We ran DFT-r2SCAN on monoclinic Ca₄SnGeTe₆ [C2/m] and found that its theoretical smallest direct gap is 1.340 eV.

Experiment gives MgTiO3 (R-3) a formation enthalpy of -1570 kJ/mol (298 K, Kubaschewski's thermochemical tables). We ran rSCAN on rhombohedral MgTiO₃ [R32] (ordering with R32 symmetry, 12% of pairs unlike) (remark: doubtful: it includes the strain energy of another functional's geometry) and found that its energy of formation is -3.10 eV per atom.

We ran DFT-PBEsol on orthorhombic La₃FeAl₂O₉ [Cmmm] (+1.6% axial strain in the [010] direction) (remark: doubtful) and found that its volume is 10.8 Å³ per atom.

When monoclinic Pd₂PtCd₂S₈ [C2/m] is calculated with DFT-r2SCAN (remark: doubtful), the hole mass (harmonic mean over directions) is 2.878 m_e.